Computed values

| Formula | Symmetry | Case | Functional | Energy of formation [eV/atom] | observed |
|---|---|---|---|---|---|
| CaC4O4 (calcium squarate) | C2/c, no. 15 | - | DFT (r2SCAN) | -1.24 | - |
| YF3 (yttrium fluoride) | R-3c, no. 167 | - | r2SCAN+rVV10 | -4.35 | YF3 (Pnma): formation enthalpy = -1718.8 kJ/mol (298 K) |
| SnSiP | P-3m1 | - | optB86b-vdW | -0.06 | - |
| BeAs | I-4m2, no. 119 | - | DFT (r2SCAN) | -0.18 | - |
| LaAu2 | I4/mmm | - | r2SCAN+rVV10 | -0.81 | - |
| Y2O2Se (yttrium oxyselenide) | P-3m1, no. 164 | - | DFT (r2SCAN) | -3.42 | - |
| B2 SrCd | - | spin polarisation off | DFT (r2SCAN) | -0.34 | - |
| Mg4In5 | I4/mmm, no. 139 | - | DFT (r2SCAN) | -0.09 | - |
| D024 TiPd3 | P63/mmc | - | DFT (r2SCAN) | -0.66 | formation enthalpy = -260 kJ/mol, or -0.6737 eV/atom (powder, direct synthesis calorimetry) |
| LuIn11P12S48 | P2 | no spin | r2SCAN+rVV10 | -0.53 | - |
| Zr4SnC3 | R-3m, no. 166 | - | DFT (r2SCAN) | -0.94 | - |
| Ba3SbF4 | P4/mmm, no. 123 | - | r2SCAN+rVV10 | -3.44 | - |
| antiperovskite Fe3SnN | Pm-3m, no. 221 | - | DFT (PBE) | 0.00 | - |
| Ir3Te4 | C2/m | - | r2SCAN+rVV10 | -0.19 | - |
| Nb2Pt3Sn3 | Imm2, no. 44 | - | DFT (r2SCAN) | -0.50 | - |
| Hf3P2 | P-3m1, no. 164 | - | DFT (r2SCAN) | -1.02 | - |
| LuGeTe4 | Cmcm, no. 63 | - | r2SCAN+D4 | -0.60 | - |
| LaIrAsO | P4/nmm, no. 129 | - | DFT (r2SCAN) | -2.04 | - |
| Cs3AuO (cesium auride oxide) | Pm-3m, no. 221 | - | r2SCAN+rVV10 | -0.78 | - |
| PbCrSe2 | Cmcm, no. 63 | - | DFT (r2SCAN) | -0.55 | - |
| Nb6AuAl | Pm-3, no. 200 | - | DFT (r2SCAN) | -0.18 | - |
| SnSbTe2 | R-3m, no. 166 | - | DFT (r2SCAN) | -0.05 | - |
| Y3Ni4Ga7 | Immm, no. 71 | - | DFT (r2SCAN) | -0.59 | - |
| BaRh4Sb12 | Im-3, no. 204 | - | DFT (r2SCAN) | -0.53 | - |